Crystal & Space group & Case & Method & Remark & Result & lab value \\
\hline
sodium iodide (NaI) & No. 221 & - & r2SCANh & - & theoretical band-gap energy 3.7 eV & NaI (Fm-3m): band gap 5.9 eV (at an uncertain temperature) \\
boron nitride (BN) & No. 187 & (0001)-plane biaxial strain: +2%, cell clamped out of plane & DFT (LDA) & doubtful: the k-points may have missed a band edge, or a crossing of bands & effective mass of electrons 0.80 m_0 & - \\
orthorhombic calcium titanate & No. 62 & - & WC & - & V/N 11 Å^3/atom & volume 11.17 Å³/atom (diffraction) \\
potassium iodide (KI) & - & two-dimensional structure, at the lattice parameters of TlI & HSE06@PBE & - & theoretical E$_g$^dir 4.950 eV & - \\